Computed values

Crystal, Symmetry, Case, Theory, Mean atomic volume [Å^3/atom], experimental value
δ′-Ti2N, I41/amd, +1.5% isotropic strain within the (001) plane, LDA, 12.3, unstrained Ti2N (I41/amd): volume 12.58 Å³/atom (diffraction)
cubic SrF2, Fm-3m, -, PBEsol, 15.9, volume 15.54 Å³/atom (diffraction)
ordered Hf0.375Zr0.375Ti0.25O2, C2, -, PBE, 11.2, -
ordered W0.5Mo0.5S0.5Se1.5, P3m1, +1% isotropic strain within the (0001) plane, GFN1-xTB (tight binding), 19.1, -